DFT results

formula	symmetry	functional	remark	bulk elastic modulus [GPa]	observed
L12 LaSn3	Pm-3m	PBE	-	51	bulk modulus = 51.5 GPa (295 K, from elastic constants of the neutron phonon dispersion)
Ga5AlN6	Cm	GFN1-xTB (tight binding)	-	97	-
wolfram	Im3̄m	WC	-	322	bulk modulus = 300 GPa (bcc, single crystal, 298 K, derived from measured single-crystal elastic constants)
ordered AlAs₀.₂₅P₀.₇₅	P4̄3m	PBEsol	-	83	-
GaInNSb	Pmm2	LDA	-	80	-
Al₂Pt₉Ge	P3̄m1	SevenNet-l3i5 (machine-learned potential)	-	214	-
InTe	P63/mmc	PET-OMat-S+D3(BJ) (machine-learned potential)	-	25	InTe (I4/mcm): bulk modulus = 28.7 GPa (high-pressure diffraction)
InNiZr₂Cd	Cmmm	PET-OMat-S (machine-learned potential)	-	95	-
ordered MgS₀.₈Se₀.₂	R3m	PET-MAD-S 1.6 (machine-learned potential)	-	55	-
TiSiO4	P2	rigid-ion Morse (force field)	-	18	-
elemental selenium	Pm3̄m	PET-MAD-S 1.6 (machine-learned potential)	-	74	Se (hexagonal, P3121): bulk modulus = 9.27 GPa (piston displacement)
WSO6	P4/mmm	PET-OMat-S (machine-learned potential)	-	154	-
ordered ZnS₀.₅Se₀.₅	P4̄m2	PET-OMat-S (machine-learned potential)	-	62	-
Pb₆OS₅	C2/m	SevenNet-0 (machine-learned potential)	-	38	-
Co₂CdO₃	C2/m	PET-OMat-S (machine-learned potential)	doubtful	146	-
ordered AlP₀.₂As₀.₈	Cm	MACE-MPA-0 (machine-learned potential)	-	87	-